Simulation summary

[PBEsol] Ge3Si2C in Cm, +1.5% shear strain between [001] and [010]: mean NN distance = 2.119 Å, min. C–1NN distance = 1.886 Å, maximum first-shell C–neighbour separation r_max = 2.115 Å
[PBE] B20 cobalt monosilicide, -1.5% uniaxial strain parallel to [110]: theoretical bandgap = 0.00 eV
[PBE+D3(BJ)] SnTe4Ti in P2/m, -2% uniaxial strain parallel to [010]: volume = 28.4 A^3/atom
[MACE-MPA-0 (machine-learned potential)] Co2Te3 in R-3: K0 = 71 GPa
[PBEsol] lithium bismuthate (LiBiO3) in R-3c: second-order elastic constant C33 = 165.8 GPa, second-order elastic constant C44 = 78.86 GPa, ν_VRH = 0.266, vL (polycrystal) = 5.250 km/s, transverse sound velocity vt of the polycrystalline aggregate = 2.965 km/s, θD from the mean sound velocity = 428.9 K
[r2SCAN+D3(BJ)] 2H-tungsten diselenide: volume = 20.5 A^3/atom [expt.: volume = 20.15 Å³/atom (diffraction)]
[r2SCAN+D3(BJ)] Bi4Sb2Te9, 2D form (remark: doubtful): E_vac − E_CBM = 4.24 eV
[GFN1-xTB (tight binding)] ordered Si0.5Sn0.5 in F-43m: volume = 27.5 A^3/atom
[HSE06@PBE] AlInO3 in R32, (11-20)-plane biaxial strain: -1.5%: theoretical bandgap = 3.98 eV
[r2SCAN] anti-CdCl2-type cesium oxide, (0001)-plane biaxial strain: -1.2% (remark: without LO-TO splitting): ω_max(Γ) = 292 cm^-1
[PBE] BiNaO6Sn2 in P4mm, same cell size and shape as NaBiTi2O6 (remark: without LO-TO splitting): ω_max(Γ) = 831 cm^-1
[PBE] Al2MgO6Zr in R32, at 1.5 GPa: lattice parameter along the a axis = 5.136 Å, c-axis length = 12.60 Å, crystal density = 4.594 g/cm3, mean NN distance = 1.919 Å, min. O–1NN distance = 1.883 Å, maximum first-shell O–neighbour separation r_max = 2.014 Å